{"formula": "SnCdO2", "sg": "P4mm, tetragonal", "case": "pressurized to 3 GPa", "xc": "PBE+D3(BJ)", "remark": "doubtful", "unit cell dimension a [angstrom]": 3.932, "lattice parameter c [angstrom]": 4.057}
{"formula": "ordered Ge1.5Sn1.5N4", "sg": "R-3m, rhombohedral", "case": "(11-20)-plane biaxial strain: -1%", "xc": "DFT (PBEsol)", "unit cell dimension a [angstrom]": 6.084, "lattice parameter c [angstrom]": 14.81, "ρ [g/cc]": 7.143, "average distance from each atom to its closest neighbor [angstrom]": 1.965, "distance from nitrogen to the closest atom in its first coordination shell [angstrom]": 1.862, "maximum distance from N to its first-shell neighbors [angstrom]": 2.154}
{"formula": "ordered W0.25Mo0.75Te2", "sg": "Imm2, orthorhombic", "case": "(010)-plane biaxial strain: -1.5%", "xc": "rev-vdW-DF2", "unit cell dimension a [angstrom]": 3.482, "unit cell dimension b [angstrom]": 28.36, "lattice parameter c [angstrom]": 6.032, "ρ [g/cc]": 8.323, "average distance from each atom to its closest neighbor [angstrom]": 2.723, "distance from tellurium to the closest atom in its first coordination shell [angstrom]": 2.722}
{"formula": "PbCdSSe", "sg": "R3m", "case": "-1% uniaxial strain along [0001]", "xc": "DFT (PBEsol)", "unit cell dimension a [angstrom]": 4.086, "lattice parameter c [angstrom]": 19.73, "ρ [g/cc]": 7.517, "average distance from each atom to its closest neighbor [angstrom]": 2.811, "distance from selenium to the closest atom in its first coordination shell [angstrom]": 2.831, "maximum distance from Se to its first-shell neighbors [angstrom]": 3.005}
{"formula": "Ti7NiSi8", "sg": "Pm", "xc": "r2SCAN meta-GGA", "unit cell dimension a [angstrom]": 6.375, "unit cell dimension b [angstrom]": 3.634, "lattice parameter c [angstrom]": 9.978, "ρ [g/cc]": 4.446, "average distance from each atom to its closest neighbor [angstrom]": 2.451, "conventional unit-cell parameter β [°]": 92.13}
{"formula": "Hf6S10TeSe", "case": "sheet", "xc": "DFT (PBE)", "unit cell dimension a [angstrom]": 7.385, "unit cell dimension b [angstrom]": 9.740, "average distance from each atom to its closest neighbor [angstrom]": 2.572, "thickness between the outermost atoms [angstrom]": 3.408, "distance from tellurium to the closest atom in its first coordination shell [angstrom]": 2.903, "maximum distance from Te to its first-shell neighbors [angstrom]": 2.916}
{"formula": "TaNb3C4", "sg": "P-6m2", "case": "+0.8% biaxial strain in the (0001) plane", "xc": "DFT (PBE)", "unit cell dimension a [angstrom]": 3.736, "lattice parameter c [angstrom]": 8.851, "ρ [g/cc]": 7.881, "average distance from each atom to its closest neighbor [angstrom]": 2.157, "distance from tantalum to the closest atom in its first coordination shell [angstrom]": 2.157, "maximum distance from Ta to its first-shell neighbors [angstrom]": 2.205}
{"formula": "LuErCo2C4", "sg": "Pmc21, orthorhombic", "xc": "DFT (PBE)", "unit cell dimension a [angstrom]": 4.417, "unit cell dimension b [angstrom]": 6.458, "lattice parameter c [angstrom]": 5.801}
{"formula": "In2GaAl3N6", "sg": "Cm", "case": "-1.2% biaxial strain in the (001) plane", "xc": "DFT (PBE)", "unit cell dimension a [angstrom]": 12.00, "unit cell dimension b [angstrom]": 3.233, "lattice parameter c [angstrom]": 7.839, "ρ [g/cc]": 5.236, "average distance from each atom to its closest neighbor [angstrom]": 1.945, "distance from gallium to the closest atom in its first coordination shell [angstrom]": 1.956}
{"formula": "Pt6InSb", "sg": "P4/mmm", "xc": "DFT (PBE)", "unit cell dimension a [angstrom]": 4.062, "lattice parameter c [angstrom]": 8.130, "ρ [g/cc]": 17.42, "average distance from each atom to its closest neighbor [angstrom]": 2.872}
{"formula": "VMn7C2", "sg": "P4/mmm, tetragonal", "xc": "DFT-LDA", "remark": "doubtful", "unit cell dimension a [angstrom]": 5.182, "lattice parameter c [angstrom]": 3.772, "ρ [g/cc]": 7.533, "average distance from each atom to its closest neighbor [angstrom]": 1.989}
{"formula": "LiBGeO4", "sg": "I-4, tetragonal", "xc": "DFT (PBEsol)", "unit cell dimension a [angstrom]": 4.510, "lattice parameter c [angstrom]": 6.899, "ρ [g/cc]": 3.654, "average distance from each atom to its closest neighbor [angstrom]": 1.590, "distance from oxygen to the closest atom in its first coordination shell [angstrom]": 1.475, "maximum distance from O to its first-shell neighbors [angstrom]": 1.475, "experiment": "a = 4.502, c = 6.901 Å (diffraction)"}
{"formula": "ThRh2Si2", "sg": "I4/mmm, tetragonal", "xc": "r2SCAN meta-GGA", "unit cell dimension a [angstrom]": 4.106, "lattice parameter c [angstrom]": 10.11, "ρ [g/cc]": 9.623, "average distance from each atom to its closest neighbor [angstrom]": 2.572, "distance from silicon to the closest atom in its first coordination shell [angstrom]": 2.426, "maximum distance from Si to its first-shell neighbors [angstrom]": 2.471}
{"formula": "LuInGa2O6", "sg": "R3, rhombohedral", "case": "(0001)-plane biaxial strain: +0.8%", "xc": "DFT (PBEsol)", "unit cell dimension a [angstrom]": 5.289, "lattice parameter c [angstrom]": 14.11, "ρ [g/cc]": 7.655, "average distance from each atom to its closest neighbor [angstrom]": 1.999, "distance from lutetium to the closest atom in its first coordination shell [angstrom]": 2.140, "maximum distance from Lu to its first-shell neighbors [angstrom]": 2.271}
{"formula": "Cu2CdSnTe2S2", "sg": "Fmm2, orthorhombic", "case": "(001)-plane biaxial strain: +3%", "xc": "DFT (PBEsol)", "unit cell dimension a [angstrom]": 8.518, "unit cell dimension b [angstrom]": 8.527, "lattice parameter c [angstrom]": 11.13, "ρ [g/cc]": 5.565, "average distance from each atom to its closest neighbor [angstrom]": 2.448, "distance from tin to the closest atom in its first coordination shell [angstrom]": 2.511}
{"formula": "TiIrO3", "sg": "R3c, rhombohedral", "case": "pressurized to 5 GPa", "xc": "DFT (PBEsol)", "unit cell dimension a [angstrom]": 4.835, "lattice parameter c [angstrom]": 15.27, "ρ [g/cc]": 9.287, "average distance from each atom to its closest neighbor [angstrom]": 1.970, "mean Ir-site bond distance (CN = 6) [angstrom]": 2.072}
{"formula": "trigonal Te", "case": "(0001)-plane biaxial strain: -1.5%", "xc": "PBE+D3(BJ)", "unit cell dimension a [angstrom]": 4.232, "lattice parameter c [angstrom]": 6.027, "ρ [g/cc]": 6.800, "average distance from each atom to its closest neighbor [angstrom]": 2.945, "distance from tellurium to the closest atom in its first coordination shell [angstrom]": 2.945, "maximum distance from Te to its first-shell neighbors [angstrom]": 2.945, "experiment": "unstrained Te (A8 (Se type), hexagonal, P3121): a = 4.457, c = 5.927 Å (298 K); unstrained Te (hexagonal-rhombohedral, metallic, P3121): density 6.24 g/cm³"}
{"formula": "LiFePO4", "sg": "Fdd2, orthorhombic", "case": "antiferromagnetic order between adjacent (001) planes", "xc": "DFT (PBE)", "unit cell dimension a [angstrom]": 5.666, "unit cell dimension b [angstrom]": 11.28, "lattice parameter c [angstrom]": 9.343, "ρ [g/cc]": 3.510, "average distance from each atom to its closest neighbor [angstrom]": 1.706, "experiment": "LiFePO4 (triphyline, Pnma): density 3.58 g/cm³ (Fe end member, specific gravity)"}
{"formula": "Mg2SnGeO6", "sg": "R3, rhombohedral", "case": "uniaxially strained by -1% along [11-20]", "xc": "DFT (PBE)", "unit cell dimension a [angstrom]": 5.178, "lattice parameter c [angstrom]": 14.06, "ρ [g/cc]": 5.161, "average distance from each atom to its closest neighbor [angstrom]": 1.972, "distance from germanium to the closest atom in its first coordination shell [angstrom]": 1.895, "maximum distance from Ge to its first-shell neighbors [angstrom]": 2.003}
{"formula": "Cr2AgTe4", "sg": "Fd-3m, cubic", "xc": "DFT (PBEsol)", "unit cell dimension a [angstrom]": 11.28, "ρ [g/cc]": 6.690, "average distance from each atom to its closest neighbor [angstrom]": 2.683, "distance from tellurium to the closest atom in its first coordination shell [angstrom]": 2.682, "maximum distance from Te to its first-shell neighbors [angstrom]": 2.688, "experiment": "a = 11.371 Å (diffraction)"}
{"formula": "ordered TiGa0.5Al0.5", "sg": "P4/mmm, tetragonal", "case": "uniaxially strained by +4.5% along [110]", "xc": "DFT (PBE)", "unit cell dimension a [angstrom]": 2.869, "lattice parameter c [angstrom]": 7.913, "ρ [g/cc]": 4.912, "average distance from each atom to its closest neighbor [angstrom]": 2.780, "distance from titanium to the closest atom in its first coordination shell [angstrom]": 2.768, "maximum distance from Ti to its first-shell neighbors [angstrom]": 2.899}
{"formula": "In4GaAlN6", "sg": "P3m1, trigonal", "xc": "DFT-LDA", "unit cell dimension a [angstrom]": 3.373, "lattice parameter c [angstrom]": 16.58, "ρ [g/cc]": 6.508, "average distance from each atom to its closest neighbor [angstrom]": 2.015, "distance from aluminum to the closest atom in its first coordination shell [angstrom]": 1.858, "maximum distance from Al to its first-shell neighbors [angstrom]": 2.014}
{"formula": "Fe3CoB4", "sg": "Imm2", "xc": "DFT (PBEsol)", "unit cell dimension a [angstrom]": 2.893, "unit cell dimension b [angstrom]": 2.915, "lattice parameter c [angstrom]": 14.71, "ρ [g/cc]": 7.222, "average distance from each atom to its closest neighbor [angstrom]": 1.949}
{"formula": "KScZr2O6", "sg": "Amm2", "xc": "DFT (PBEsol)", "unit cell dimension a [angstrom]": 8.196, "unit cell dimension b [angstrom]": 5.684, "lattice parameter c [angstrom]": 5.979, "ρ [g/cc]": 4.322, "average distance from each atom to its closest neighbor [angstrom]": 2.085, "distance from potassium to the closest atom in its first coordination shell [angstrom]": 2.846}
{"formula": "Hf5ZrN6", "sg": "P2/m, monoclinic", "xc": "DFT (PBEsol)", "unit cell dimension a [angstrom]": 5.512, "unit cell dimension b [angstrom]": 3.184, "lattice parameter c [angstrom]": 7.795, "ρ [g/cc]": 12.96, "average distance from each atom to its closest neighbor [angstrom]": 2.235, "conventional unit-cell parameter β [°]": 90.05}
{"formula": "ZrSi2O6", "sg": "C222, orthorhombic", "case": "(001)-plane biaxial strain: -2.4%", "xc": "DFT (PBEsol)", "unit cell dimension a [angstrom]": 5.062, "unit cell dimension b [angstrom]": 9.671, "lattice parameter c [angstrom]": 6.189, "ρ [g/cc]": 2.668, "average distance from each atom to its closest neighbor [angstrom]": 1.654, "distance from oxygen to the closest atom in its first coordination shell [angstrom]": 1.613}
{"formula": "In4AlPSb4", "sg": "P4mm", "case": "at 4 GPa", "xc": "DFT (PBEsol)", "unit cell dimension a [angstrom]": 3.675, "lattice parameter c [angstrom]": 16.97, "ρ [g/cc]": 7.276, "average distance from each atom to its closest neighbor [angstrom]": 2.971, "distance from aluminum to the closest atom in its first coordination shell [angstrom]": 2.999, "maximum distance from Al to its first-shell neighbors [angstrom]": 3.410}
{"formula": "α-quartz SiO2", "xc": "DFT-LDA", "unit cell dimension a [angstrom]": 4.852, "lattice parameter c [angstrom]": 5.350, "ρ [g/cc]": 2.744, "average distance from each atom to its closest neighbor [angstrom]": 1.603, "distance from oxygen to the closest atom in its first coordination shell [angstrom]": 1.603, "maximum distance from O to its first-shell neighbors [angstrom]": 1.608, "experiment": "a = 4.913, c = 5.405 Å (low quartz (α quartz)), density 2.65 g/cm³ (α-quartz (low quartz))"}
{"formula": "ordered In0.25Ga0.75As", "sg": "P1, triclinic", "case": "ordered Cm structure with 42% unlike-atom pairs", "xc": "DFT (PBEsol)", "unit cell dimension a [angstrom]": 4.075, "unit cell dimension b [angstrom]": 7.074, "lattice parameter c [angstrom]": 7.862, "ρ [g/cc]": 5.339, "average distance from each atom to its closest neighbor [angstrom]": 2.482}
{"formula": "fluorite-type PtAl2", "xc": "DFT (PBEsol)", "unit cell dimension a [angstrom]": 5.896, "ρ [g/cc]": 8.070, "average distance from each atom to its closest neighbor [angstrom]": 2.553, "experiment": "a = 5.92 Å (cF12), density 7.963 g/cm³ (X-ray)"}
{"formula": "WTiV2Si4", "sg": "Pmm2, orthorhombic", "case": "(100)-plane biaxial strain: -2.25%", "xc": "DFT (PBEsol)", "unit cell dimension a [angstrom]": 3.114, "unit cell dimension b [angstrom]": 7.632, "lattice parameter c [angstrom]": 4.521, "ρ [g/cc]": 6.892, "average distance from each atom to its closest neighbor [angstrom]": 2.501, "distance from vanadium to the closest atom in its first coordination shell [angstrom]": 2.467}
{"formula": "FeNi2Sn7", "sg": "Fmm2, orthorhombic", "xc": "DFT (PBE)", "unit cell dimension a [angstrom]": 9.445, "unit cell dimension b [angstrom]": 13.23, "lattice parameter c [angstrom]": 13.16}